Simulation summary

Ti3Ru2Cu (P4/mmm), (101) surface, 8.7 Å film by r2SCAN -> surface energy σ 2.69 J/m^2
Ti9Sc2Al25 (C2), far pair by SevenNet-0 (machine-learned potential) -> E(pair) − E(isolated defects) 0.749 eV
Hf2Nb3TiC6 (C2/m, monoclinic), (100) surface, 14.3 Å thick by BEEF-vdW (remark: doubtful: it includes the strain energy of another functional's geometry) -> surface energy σ 3.42 J/m^2
Hf4MoGe3 (I4/mcm, tetragonal), (101) surface, 11.7 Å thick by HSE06 -> calculated VBM–CBM gap 0.00 eV
CaMnIn4Se8 (R3m, rhombohedral) by HSE06 -> density of states within about 0.4 eV of the Fermi energy 0.092 states/eV per atom, near-E_F spin polarization 95.47 %, highest spin moment of any atom 4.507 μ_B
MgGa (Cmcm, orthorhombic), (100) surface, 9.8 Å thick by r2SCAN (remark: doubtful) -> density of states within about 0.2 eV of the Fermi energy 0.315 states/eV per atom
Sr3Rh2Cu (R-3c, rhombohedral), neutral Cu vacancy, 24-atom supercell, referenced to the pure elements by HSE06 (remark: doubtful: it includes the strain energy of another functional's geometry) -> defect formation energy 0.55 eV
Ti5TaN6 (C2/m, monoclinic), (010) surface, 9.0 Å thick by vdW-DF-cx (remark: doubtful: it includes the strain energy of another functional's geometry) -> surface energy σ 3.08 J/m^2
Fe3Co2Ni7 (C2, monoclinic) by MEAM (force field) -> shear modulus (VRH average) 91.20 GPa, VRH-averaged elastic modulus E 236.8 GPa, Poisson's ratio from the Hill-averaged bulk and shear moduli 0.298, longitudinal wave speed c_L in a polycrystal 6.087 km/s, S-wave velocity of the polycrystalline material 3.263 km/s, Debye temperature from elastic constants 484.2 K
Li2ClBr (P-4m2, tetragonal), S incorporated on the Br sublattice, 1 out of 8 by r2SCAN -> a 3.944 Å, lattice parameter c 5.712 Å, doped-site bond distance d_avg, averaged over the 4 nearest neighbours 2.440 Å, volume change per atom -0.947 %
Mg3Zn3S5Se (P1, triclinic) by SOGGA11-X -> calculated VBM–CBM gap 5.63 eV
La2Pt5Zn5 (Pmmm, orthorhombic), Fe incorporated on the Pt sublattice (next to 6 Zn), 1 out of 10 by r2SCAN -> substitutional energy 2.02 eV
CdZn3Sn2O8 (R-3m, rhombohedral), neutral Sn antisite on the Zn site, supercell size: 28 atoms by r2SCAN -> mean outward relaxation of the nearest neighbours around the defect -0.043 Å, maximum host-atom displacement 0.111 Å
Pd2CuSn (P4/mmm), Pb substituting for Sn, 25% Pb by r2SCAN -> a 4.021 Å, lattice parameter c 3.855 Å, doped-site bond distance d_avg, averaged over the 12 nearest neighbours 2.839 Å, volume change per atom 1.490 %
UWB4 (Cmmm, orthorhombic) by PET-OMat-S (machine-learned potential) -> cell volume per atom 10.5 A^3/atom
In2GaN3 (R3) by r2SCAN -> a 5.927 Å, lattice parameter c 16.68 Å
LaPdZnGe2 (I-4m2, tetragonal), (100) surface, 8.4 Å thick by r2SCAN -> surface energy σ 1.27 J/m^2
YRhPtSi2 (P4/nmm, tetragonal) by r2SCAN -> a 4.110 Å, lattice parameter c 9.905 Å
MgYNi2Ga2 (P-3m1, trigonal), (11-20) surface, 4.2 Å thick by r2SCAN -> mean distance to the closest neighbouring atom 2.446 Å, extent of the slab's atomic coordinates along the surface normal 2.732 Å, minimum distance between any two atoms 2.324 Å
Pt2Si (P31m), Mg substituting for Si (site 1 of 2), 1 in 9 by optB88-vdW (remark: doubtful: it includes the strain energy of another functional's geometry) -> substitutional energy 0.28 eV
Ca3Fe3Si2SbO14 (P321, trigonal), neutral Sb antisite on the Fe site, supercell size: 46 atoms by r2SCAN+rVV10 (remark: not the ground state) -> calculated largest gap near E_F 1.695 eV, calculated HOMO-LUMO gap 0.000 eV
BaIn2O4 (Fd-3m) by r2SCAN -> cell volume per atom 16.1 A^3/atom [experiment: BaIn2O4 (P21/c): volume = 14.68 Å³/atom (diffraction)]
HfTi2Al2, (100) slab, around 7 Å in thickness, indices relative to the ordered structure's axes, outermost Al exchanged for Mg by PBEsol (remark: doubtful) -> density of states within about 0.2 eV of the Fermi energy 1.341 states/eV per atom
TaW2 (I4/mmm, tetragonal), neutral W vacancy, supercell of 27 atoms, under tungsten-rich conditions by optB88-vdW (remark: doubtful: it includes the strain energy of another functional's geometry) -> defect formation energy 3.76 eV